r²SCAN run on Cu63Cr [Fm-3m], without spin polarization finished: enthalpy of formation = 0.04 eV atom⁻¹
the study of adsorption in HSE06 (starting from r²SCAN's structures) run on NiPt5 [Cmmm], (131) surface finished: Ead of H using HSE06 = -0.61 eV, HSE06 adsorption energy of CO = -1.787 eV, HSE06-calculated ΔE_H* − ΔE_CO* = 1.18 eV
r²SCAN run on luzonite Ga0.75Al0.25As finished: clamped-ion permittivity ε∞ computed with the r2SCAN functional = 10.59
r²SCAN run on Mg14AlSb [P-6m2] finished: volume per atom = 22.1 Å³/atom
r²SCAN run on LiNi4O5 [I4/m] finished: net magnetic moment μ = 0.00 μB per atom
r²SCAN+rVV10 run on SnAu2Se3(110) slab [Cc] (remark: perhaps lowered by a distortion) finished: γ_surf = 0.38 J/m^2
RPBE run on Zn2La4O(001) slab [I4/mmm] finished: C adsorption energy (RPBE) = 2.67 eV
r²SCAN run on Al4CoFe3(103) slab [P4/mmm] finished: γ_surf = 2.24 J/m^2
r²SCAN+rVV10 run on BeZn4S5 [I-4m2] finished: net magnetic moment μ = 0.00 μB per atom
HSE06 run on WTm6O12 [R-3] (remark: 4f levels left out) finished: theoretical band gap = 4.44 eV
r²SCAN+rVV10 run on CdCu2SiSe4 [I-42m] finished: particle elongation (Gibbs–Wulff construction) = 1, degree of flatness of the equilibrium particle shape = 1.37, dominant facet family's share of the equilibrium crystal shape (ECS) area = 37 %, weighted surface energy γ̄ (Wulff shape) = 0.58 J/m^2, formation energy of a 5-nanometer particle = -0.357 eV atom⁻¹, sphericity of the equilibrium crystal shape = 0.94
r²SCAN run on Ga2NiCa [Cmcm] finished: volume per atom = 18.0 Å³/atom; vs observed: volume = 18.29 Å³/atom (293 K, diffraction)